{"formula": "hexagonal CrH", "xc": "optB88-vdW", "bulk modulus [GPa]": 248, "experiment": "bulk modulus = 248 GPa (298 K, DAC XRD compression)"}
{"formula": "V5Si3", "sg": "I4/mcm", "xc": "HSEsol", "formation energy [eV/atom]": -0.71, "experiment": "formation enthalpy = -395 kJ/mol, or -0.512 eV/atom"}
{"formula": "CeVO4", "sg": "I41/amd", "xc": "rev-vdW-DF2", "spin moment of Ce [μB]": 0.72}
{"formula": "A15 Zr3Au", "sg": "Pm-3n", "xc": "MS2", "lattice constant a [Å]": 5.479, "experiment": "a = 5.486 Å (diffraction)"}
{"formula": "FePS3", "sg": "C2/m", "xc": "RPBE", "remark": "the highest polar mode's", "TO phonon at Γ [cm⁻¹]": 544}
{"formula": "Nb2CAs MAX phase", "xc": "r2SCAN+rVV10", "cohesive energy [eV per atom]": 6.86}
{"formula": "Co2VGa", "sg": "Fm-3m", "xc": "RPBE", "lattice constant a [Å]": 5.810, "experiment": "a = 5.779 Å (Heusler)"}
{"formula": "FeSiO3", "sg": "Pbca", "xc": "r2SCAN0", "volume [Å³/atom]": 10.8, "experiment": "volume = 10.94 Å³/atom (diffraction)"}